DFT results

Crystal & Symmetry & System & Functional & Remark & Result & measured \\
\hline
WMoO6 & No. 99 & - & r2SCAN+D4 & or more & maximum directional electron effective mass 50 m_0; highest hole effective mass in any crystal direction 50 m_0 & - \\
LiAuAs2I8 & No. 5 & start: r²SCAN & G0W0 from r2SCAN & - & lowest direct E_g^QP (G0W0 from r2SCAN) 2.70 eV; energy difference between the lowest direct and fundamental quasiparticle gaps (G₀W₀, r²SCAN starting point) 0.00 eV & - \\
Pb3(AsO4)2 & No. 166 & - & r2SCAN+rVV10 & - & formation energy -1.48 eV atom⁻¹ & Pb3(AsO4)2 (P21/c): formation enthalpy = -1780.2 kJ/mol (298 K) \\
Ta3Sb & No. 223 & - & DFT-r2SCAN & - & formation energy -0.16 eV atom⁻¹ & - \\
La3Co & No. 164 & - & r2SCAN+rVV10 & - & mass density 6.29 g/cm^3; E_coh per atom 4.33 eV atom⁻¹ & - \\
Ba2Ca(BO3)2 & No. 166 & - & HSE06, on the structure from r2SCAN, of the electrons alone, at long wavelengths & - & n (HSE06) 1.768; birefringence Δn calculated with HSE06 0.123 & - \\
Sr2AuAs & No. 225 & - & r2SCAN+rVV10 & - & average volume per atom 27.0 Å³/atom & - \\
ThTe2 & No. 129 & - & r2SCAN+D4 & - & formation energy -1.31 eV atom⁻¹ & - \\
TeO2 & P212121 & - & DFT-r2SCAN & - & high-frequency relative permittivity 4.70 & TeO2 (alpha, tetragonal paratellurite, P41212): electronic permittivity = 5.38 (single crystal, along c, 300 K, FT-IR reflectance) \\
Ac3Ir & No. 160 & - & DFT-r2SCAN & - & calculated band-gap energy 0.00 eV & - \\
Cd2Cl3 & No. 12 & - & r2SCAN+rVV10 & - & ε(0) 6.6 & - \\
Ca2Pt2Ga & No. 71 & - & DFT-r2SCAN & - & magnetic moment per atom 0.00 μB/atom & - \\
Sr2PdC3 & No. 164 & - & DFT-r2SCAN & - & mass density 4.15 g/cm^3; energy above the convex hull of competing phases 14 meV per atom; E_coh per atom 5.35 eV atom⁻¹; total density of states (TDOS) at E_F 0.25 per eV per atom & - \\
shandite-type Pd3Tl2S2 & - & - & DFT-r2SCAN & - & r2SCAN plasma frequency 2.87 eV; ρ(300 K) for 8 nm × 8 nm wire from r2SCAN 100.3 micro-ohm cm; ρ_ph(77 K) from Ziman's formula with r2SCAN 14.24 micro-ohm cm; r2SCAN relative temperature coefficient of the electron-phonon resistivity, d(ln ρ)/dT, at 300 K 0.35 % per K; electron momentum relaxation time at 300 K (Drude model) 8.6 fs; resistivity anisotropy ρ_max/ρ_min (r2SCAN) 1.06 & - \\
Re7Tc2 & No. 166 & - & DFT-r2SCAN & - & formation energy 0.04 eV atom⁻¹ & - \\
NaPdH3 & Pm-3m & - & DFT-r2SCAN & - & electrical resistivity due to phonon scattering at 300 K in the direction of highest conductivity, calculated with r²SCAN 2.27 micro-ohm cm; resistivity anisotropy ρ_max/ρ_min (r2SCAN) 1; phonon-limited electrical resistivity at 77 K from the Ziman formula 0.10 micro-ohm cm; r2SCAN relative temperature coefficient of the electron-phonon resistivity, d(ln ρ)/dT, at 300 K 0.88 % per K; Drude relaxation time at 300 K (r2SCAN) 46.2 fs; r2SCAN plasma frequency 6.84 eV & - \\